Calculated properties

Formula  Symmetry  Method  Remark  Theoretical bandgap energy [eV]  measured
InAl2N3  Cmc21, no. 36  PBEsol  -  2.25  -
MgSeO4  Cmcm, no. 63  HSE06  -  5.36  -
CaSn4Te5  I4/mmm, no. 139  HSE06  -  0.56  -
Na4SiO4  P-1  DD-RSH-CAM  -  7.88  -
MgSiO3  P-1, no. 2  HSE06  -  6.22  MgSiO3 (enstatite, Pbca): band gap 8.8 eV (300 K, normal-incidence specular reflectance)
monoclinic Ga2S3  Cc  G0W0 with spin-orbit coupling  -  3.38  band gap 3.2 eV
Pr2NiTiO6  P21/c, no. 14  r2SCAN+U  4f levels left out  3.43  -
γ-Ca2SiO4  Pnma  DD-RSH-CAM  -  8.21  -
AgCu2PS4  I-4, no. 82  HSE06  -  2.18  -
NpPu6O12  R-3  r2SCAN  -  0.00  -
Sm2Pt2O7  Fd-3m, no. 227  HSE06  4f levels left out  2.82  -
SrMg2P2  P-3m1, no. 164  TASK  -  2.52  -
orthorhombic CaVO3  Pnma, no. 62  HSE06  -  1.66  -
Cu2HgGeTe4  I-4, no. 82  HSE06  -  0.36  -
Li4Ti5O12  C2/c, no. 15  HSE06  -  4.44  Li4Ti5O12 (alloy, Fd-3m): band gap 3.14 eV (film, 295 K, spectroscopic ellipsometry)
Zn5Se4S  I-4  HSE06  -  2.50  ZnS0.2Se0.8 (P63mc): band gap 2.84 eV (nanostructure, UV-vis absorption edge)